DFT results

According to GGA-PBE, Zr6CN5 (100) in C2/m, monoclinic (9.8 Å slab) (remark: doubtful: the k-mesh, or the interpolation on it, may be too coarse) has a density of electronic states g(E) within roughly 0.2 eV on either side of the Fermi level of 0.377 states/eV per atom.
According to PBE+SOC, Si at the Ga position (SiGa) in Ga2Ta3 in P4/mbm, tetragonal (x_Si = 25%) has a density of electronic states g(E) within roughly 0.4 eV on either side of the Fermi level of 0.310 states/eV per atom.
According to GGA-PBEsol, fluorite-type nickel disilicide (111) (6.2 Å slab) has a WF of 4.57 eV. Measurements on NiSi2 (Fm-3m) find a work function of 5.03 eV.
According to GGA-PBEsol, a free-standing 2D crystal of Hf2CuLiSe5 in Cmcm, orthorhombic (2-layer stack) has a conduction band minimum below the vacuum level of 4.35 eV.
According to GGA-PBEsol, SnSeTe in P3m1 has a density of electronic states g(E) within roughly 0.2 eV on either side of the Fermi level of 0.507 states/eV per atom and a mean carrier speed at the Fermi energy of 7.163 10⁵ m/s.
At the GGA-PBE level, a neutral Fe-on-Bi antisite in rhombohedral BiFeO3 in R3c (30-atom cell) shows a cell spin magnetic moment of 5 μB and a largest local magnetic moment (spin contribution) of 3.641 μB.
According to GGA-PBEsol, a neutral Si vacancy (next to 1 Ge, 1 Mo, 4 Si and 4 W) in W2MoGeSi5 in Cm (27-atom cell, from the pure elements) has a defect formation energy of 2.92 eV.
At the r²SCAN level, a neutral As-site vacancy (VAs) in ordered InSb0.75As0.25 in P-43m, cubic (32-atom cell, μi = μi(pure element)) (remark: doubtful: it includes the strain energy of another functional's geometry) shows a defect formation energy of 2.82 eV.
According to MACE-MPA-0 (machine-learned potential), In substituting for Ge (site 2 of 4) in Si2GeN4 in P1 (1 in 4) has a substitution energy E_sub of 2.45 eV.
At the GGA-PBEsol level, IrWO4 (100) in Cmmm, orthorhombic (6.5 Å slab) shows a WF of 5.69 eV.
According to r²SCAN, a free-standing 2D crystal of palladium thiophosphate in P-3m1, trigonal (3-layer stack) has an ionization energy of 6.50 eV.
At the BLYP level, WVN2 (100) in Imm2, orthorhombic (7.0 Å slab) shows a WF of 4.28 eV.
According to MACE-MPA-0 (machine-learned potential), cubic cadmium sulfide in F-43m, cubic has an E_f of -0.65 eV atom⁻¹. Experiment gives CdS (F-43m) a formation enthalpy of -0.7651 eV/atom (powder, 298 K, oxide melt drop solution calorimetry).
At the PBE+D3(BJ) level, a neutral O-site vacancy (VO) (next to 3 Mg and 1 Sn) in MgSnO2 in P21/m, monoclinic (32-atom cell, μi = μi(pure element)) (remark: doubtful: it includes the strain energy of another functional's geometry) shows a defect formation energy of 5.32 eV.
According to GGA-PBEsol, cubic scandium nitride (110) (11.1 Å slab) has a density of electronic states g(E) within roughly 0.2 eV on either side of the Fermi level of 0.073 states/eV per atom.
At the MACE-MPA-0 (machine-learned potential) level, Al2AgCo in P4/mmm, tetragonal shows a lowest ω_opt(Γ) (< 0 if imaginary) of 83.70 cm⁻¹.
At the GGA-PBEsol level, Ga2SbP in P-4m2 shows a Hill-averaged shear modulus GH of 38.56 GPa, a modulus of elasticity (Hill average) of 96.47 GPa, a ΔE_mix vs. F-43m GaSb and F-43m GaP of 72.14 meV/atom, a ν_VRH of 0.251, a speed of sound (longitudinal, polycrystalline) of 4.796 km s⁻¹ and a S-wave velocity of the polycrystalline material of 2.766 km s⁻¹.
According to GGA-PBE, Ti2HfN3 (10-10) in P-3m1, trigonal (8.0 Å slab) has a WF of 4.07 eV.
At the r²SCAN level, Cu5Ca in P6/mmm, hexagonal shows a density of electronic states g(E) within roughly 0.4 eV on either side of the Fermi level of 0.381 states/eV per atom.
At the GGA-PBE level, pyrite-type magnesium fluoride (001) (10.0 Å slab) shows a conduction band minimum below the vacuum level of 2.78 eV.
According to PBEsol+D3(BJ), a neutral Ga-site vacancy (VGa) (3-fold site) in Ga2CS in R3m, rhombohedral (28-site supercell) (remark: doubtful: the moment doesn't fit the electron count, so bands are partly filled on this k-mesh) has a cell spin magnetic moment of 1.399 μB and a largest local magnetic moment (spin contribution) of 0.206 μB.
According to GGA-PBEsol, ZnCuNi2 (110) in Fm-3m, cubic (8.1 Å slab) (remark: doubtful: it includes the strain energy of another functional's geometry) has a surface energy γ of 1.99 J/m^2.
According to GGA-PBEsol, GaIn2P3 (11-20) in P3m1, trigonal (4.1 Å slab) has a nearest-neighbor distance averaged over all atoms of 2.390 Å, a slab thickness between the outermost nuclei of 2.656 Å and a minimum atomic pair distance r_min of 2.288 Å.
At the WC level, MoWC (11-20) in P3m1, trigonal (7.6 Å slab) (remark: doubtful: it includes the strain energy of another functional's geometry) shows a surface energy γ of 3.58 J/m^2.
According to r²SCAN, WC-type molybdenum phosphide (11-20) (4.8 Å slab) has a nearest-neighbor distance averaged over all atoms of 2.400 Å, a slab thickness between the outermost nuclei of 3.710 Å and a minimum atomic pair distance r_min of 2.342 Å.
At the SevenNet-l3i5 (machine-learned potential) level, a neutral Al-site vacancy (VAl) (4-fold site) in AlGaO3 in P1, triclinic (30-atom cell, μi = μi(pure element)) shows a defect formation energy of 11.91 eV.
According to GGA-PBE, a (11-20) surface slab of AuPd (t ≈ 8 Å, outermost Au atoms replaced with Cu) has a density of electronic states g(E) within roughly 0.2 eV on either side of the Fermi level of 0.878 states/eV per atom.
According to optB88-vdW, a neutral O-site vacancy (VO) (next to 2 Zr) in ZrTaBa2O6 in P4/mmm, tetragonal (30-atom cell, μi = μi(pure element)) (remark: doubtful: it includes the strain energy of another functional's geometry) has a defect formation energy of 7.03 eV.
At the PBE+D3(BJ) level, Hg at the In position (HgIn) (next to 1 In and 3 Se) in ordered InSe0.5S0.5 in P-6m2, hexagonal (x_Hg = 6.25%) (remark: doubtful) shows a cell spin magnetic moment of 0.160 μB and a largest local magnetic moment (spin contribution) of 0.008 μB.
According to PBE+D3(BJ), InSbTe3 in C2/m (remark: doubtful) has a density of electronic states g(E) within roughly 0.2 eV on either side of the Fermi level of 0.213 states/eV per atom.
At the r²SCAN level, SnMgSTe (11-20) in R3m, rhombohedral (14.2 Å slab) shows an ionization energy of 4.64 eV.
At the GGA-PBE level, TiHfS2Se2 in Cm, monoclinic (remark: doubtful) shows a density of electronic states g(E) within roughly 0.2 eV on either side of the Fermi level of 0.101 states/eV per atom.